1. L12 NbZn3 (space group Pm-3m): MACE-MPA-0 (machine-learned potential) (remark: without LO-TO splitting) top zone-centre optical mode 237 cm^-1
2. calcium hexafluoroplumbate(IV) (space group R-3): DFT-PBEsol (remark: without LO-TO splitting) top zone-centre optical mode 506 cm^-1
3. Cu4Sn (space group I4/m), -1.6% (001) biaxial strain: DFT-HSE06 (remark: without LO-TO splitting) top zone-centre optical mode 196 cm^-1
4. Ni2C (space group I4/mcm), pressurized to 8 GPa: DFT-r2SCAN (remark: without LO-TO splitting) top zone-centre optical mode 443 cm^-1
5. SnGe3O6 (space group R3), pressurized to 1 GPa: r²SCAN+rVV10 (remark: without LO-TO splitting) top zone-centre optical mode 677 cm^-1
6. Ti2Sn (space group P6_3/mmc), -3% (0001) biaxial strain: HSE12 (remark: without LO-TO splitting) top zone-centre optical mode 321 cm^-1
7. Cd2ZnS2Te (space group I-4m2): DFT-HSE06 (remark: without LO-TO splitting) top zone-centre optical mode 280 cm^-1
8. SrZn5 (space group P6/mmm): DFT-r2SCAN (remark: without LO-TO splitting) top zone-centre optical mode 213 cm^-1
9. Mg3Y6Al2In (space group Immm), +4.5% [010]/[001] shear strain: DFT-r2SCAN (remark: without LO-TO splitting) top zone-centre optical mode 255 cm^-1
10. VRu2Hg (space group Fm-3m), pressurized to 10 GPa: DFT-r2SCAN (remark: without LO-TO splitting) top zone-centre optical mode 219 cm^-1
11. MgPb2Sn2Se5 (space group R3m), same cell size and shape as MgCd2Sn2Se5: DFT-PBEsol (remark: without LO-TO splitting) top zone-centre optical mode 253 cm^-1
12. chalcopyrite copper gallium selenide, +0.5% (100) biaxial strain: DFT-r2SCAN (remark: without LO-TO splitting) top zone-centre optical mode 244 cm^-1 [experiment: unstrained CuGaSe2 (I-42d): highest zone-centre phonon = 257 cm⁻¹ (polarised infrared reflectivity)]
13. stishovite (SiO2) (space group P42/mnm): DFT-PBEsol (remark: without LO-TO splitting) top zone-centre optical mode 927 cm^-1 [experiment: highest zone-centre phonon = 966.2 cm⁻¹ (Raman)]
14. SrBeAsH (space group P3m1): DFT-PBEsol (remark: without LO-TO splitting) top zone-centre optical mode 1435 cm^-1
15. Ag2Cu2InSn (space group I4mm), same cell size and shape as Pd2Cu2InSn: DFT-PBEsol (remark: without LO-TO splitting) top zone-centre optical mode 224 cm^-1
16. scheelite-type scandium orthovanadate, +1% (110) biaxial strain: DFT-r2SCAN (remark: without LO-TO splitting) top zone-centre optical mode 844 cm^-1 [experiment: unstrained ScVO4 (I41/a): highest zone-centre phonon = 826.1 cm⁻¹ (powder, Raman)]